Calculated properties

## CdSiBr6 (R-3)
DFT-r2SCAN results
average volume per atom: 27.3 Å³ per atom

## Ti2MoSn (Cmcm)
DFT-PBEsol results
minimum optical phonon frequency ω_min at the Γ point (imaginary modes negative): 98.24 cm^-1

## Zr2TaNb5Se12 (P1)
MACE-MPA-0+D3(BJ) (machine-learned potential) results
remark: without LO-TO splitting
highest-frequency Γ mode without LO–TO splitting: 234 cm^-1

## MgSnN2 (I-42d)
DFT-PBEsol results
average volume per atom: 14.0 Å³ per atom

## LiRbNa2S2 (P4mm)
DFT-PBEsol results
mh* (harmonic average over directions): 0.867 mₑ

## MgY2Ni (Cmmm)
DFT-HSE06 results
calculated bandgap: 0.00 eV

## CdMnCr4Se8 (F-43m), on the lattice of MgMnCr4Se8
MACE-MPA-0 (machine-learned potential) results
minimum optical phonon frequency ω_min at the Γ point (imaginary modes negative): 74.18 cm^-1

## Mg2Y3Sc (P4/mmm)
MS-PBEl results
density of states N(E) averaged over approximately EF ± 0.2 eV: 1.404 states/eV per atom

## BiAsSe3 (R3m), at 3 GPa
PET-OMat-S+D3(BJ) (machine-learned potential) results
remark: without LO-TO splitting
highest-frequency Γ mode without LO–TO splitting: 238 cm^-1

## CsKAg2O4 (C2), -1% biaxial strain in the (001) plane
DFT-r2SCAN results
maximum first-shell Ag–neighbour separation r_max: 2.015 angstrom
out-of-plane strain ε⊥ for the (001) orientation: 0.320 %

## ordered CoGa0.5Al0.5 (Fm-3m)
DFT-PBEsol results
electron-phonon interaction constant lambda: 0.086
300 K electron mean free path: 40.13 nm

## MgGeN2 (R3m), +1% uniaxial strain along [0001]
WC results
calculated bandgap: 0.23 eV
measured: MgGeN2 (Pna21): band gap 4.28 eV (film, optical transmittance)

## ordered Mg0.5Zn0.5O (R-3m), +0.8% uniaxial strain along [0001]
DFT (LDA) results
average volume per atom: 9.2 Å³ per atom

## Cd5HgSe4Te2 (P3m1)
TASK results
mh* (harmonic average over directions): 0.297 mₑ

## Pd2Si (P4/nmm)
PET-OMat-S (machine-learned potential) results
minimum optical phonon frequency ω_min at the Γ point (imaginary modes negative): 72.85 cm^-1

## ZrCoNiZn (F-43m)
DFT-r2SCAN results
formation energy: -0.26 eV per atom